First-principles data

TiMoTaSe6 in P3m1; LDA (remark: doubtful: it includes the strain energy of another functional's geometry); formation energy -0.79 eV atom⁻¹
Sn2Si3 in Cm; r2SCAN; average distance from the Sn site to its 4 nearest neighbors 2.678 angstrom
InGa5P5Sb in P3m1, +2.4% biaxial strain in the (0001) plane, other dimensions held; GFN1-xTB (tight binding) (remark: without LO-TO splitting); highest optical phonon frequency at Γ 346 cm^-1
Ni3Ag in Pm-3m, on the lattice of Ni3In; r2SCAN+SOC; theoretical electronic band gap 0.00 eV
MnFeIr2 in I-4m2; PBEsol (remark: doubtful; without LO-TO splitting); highest optical phonon frequency at Γ 227 cm^-1
TaPt in P4/mmm; HISS; Debye temperature from elastic constants 358.1 K
indium niobate (InNbO4) in Pnc2, +2.4% biaxial strain in the (001) plane, other dimensions held; r2SCAN; theoretical minimum direct band gap 3.619 eV
NaAgAu2Se2 in C2/m; PBEsol; bulk modulus K 21 GPa
K4Na2AsSb in P-6m2; HSE06; theoretical density 2.350 g/cc; mean NN distance 3.330 angstrom; a-axis lattice constant 5.491 angstrom; c 10.80 angstrom; average distance from the Sb site to its 3 nearest neighbors 3.170 angstrom
Ag3RbS2 in P-4m2, at 0.5 GPa; LDA; atomic volume 21.4 Å³/atom; vs lab value: Ag3RbS2 (C2/m) at ambient pressure: volume = 23.08 Å³/atom (diffraction)
HfMoSn2S8 in C2/m, at 2 GPa; r2SCAN+SOC; atomic volume 22.1 Å³/atom
AlB4N5 in Imm2; PBEsol (remark: doubtful); conduction-band effective mass 0.40 m_0
TiRhCu in C2/c; HSE06; D(E) averaged from about 0.2 eV below to about 0.2 eV above E_F 0.301 states/eV per atom
Na4BaSb2 in R-3m; PET-OMat-S+D3(BJ) (machine-learned potential); bulk modulus K 25 GPa
delafossite ScCuO2 in R-3m, +1% biaxial strain in the (11-20) plane; MACE-MPA-0 (machine-learned potential); strain energy E_s 2.356 meV atom⁻¹; mean biaxial stress (tension positive) 2.849 GPa
Na3In2GaO6 in P-31m, -1% uniaxial strain along [0001]; PBEsol; strain energy E_s 0.808 meV atom⁻¹; uniaxial stress (tension positive) -2.171 GPa